First-principles data

When a neutral selenium vacancy (site 1 of 3) in Ga8Se3S5 (P1, triclinic) (32-atom host supercell) is calculated with PBE0, the theoretical widest gap near the Fermi level is 1.599 eV and the theoretical gap between filled and empty levels is 1.599 eV.

When PdTl2Cl3Br (Amm2, orthorhombic) is calculated with TASK, the theoretical widest gap near the Fermi level is 2.296 eV and the theoretical gap between filled and empty levels is 1.484 eV.

When MgCdHgTe3 (magnesium cadmium mercury telluride) (P-4m2, tetragonal) is calculated with DFT-r2SCAN, the theoretical widest gap near the Fermi level is 0.990 eV and the theoretical gap between filled and empty levels is 0.990 eV.

When a neutral oxygen vacancy (site 8 of 8) in Sc3Cd2InO8 (scandium cadmium indium oxide) (Cm, monoclinic) (28-atom host supercell) is calculated with DD-PBE0, the theoretical widest gap near the Fermi level is 3.382 eV and the theoretical gap between filled and empty levels is 3.382 eV.

Measurements on undoped V2Zn3O8 (Cmce) find a band gap of 2.96 eV (powder, UV-vis absorption edge with integrating sphere). When a mercury dopant on a zinc site (site 2 of 2) in alpha-V2Zn3O8 (1/6 substitution) is calculated with HSE12, the theoretical widest gap near the Fermi level is 4.553 eV and the theoretical gap between filled and empty levels is 4.553 eV.

We ran DFT-HSE06 on an antimony dopant on a tellurium site in a sheet of WSTe (1/12 substitution) (remark: doubtful: the cells may be in different spin or electronic states, so their differences needn't come from the stated change) and found that its theoretical widest gap near the Fermi level is 1.323 eV and its theoretical gap between filled and empty levels is 0.000 eV.

In experiments on undoped CuScO2 (3-layer polytype, R-3m), the optical gap is 3.88 eV (powder, UV-vis absorption spectra). We ran AM05 on a silicon dopant on an oxygen site in delafossite CuScO2 (R-3m, rhombohedral) (1/14 substitution) and found that its theoretical widest gap near the Fermi level is 1.111 eV and its theoretical gap between filled and empty levels is 0.000 eV.

When Bi substituting for Mg in MgCdZn2O4 (P-42m) (1 in 4) is calculated with DFT-HSE06, the theoretical widest gap near the Fermi level is 2.272 eV and the theoretical gap between filled and empty levels is 0.000 eV.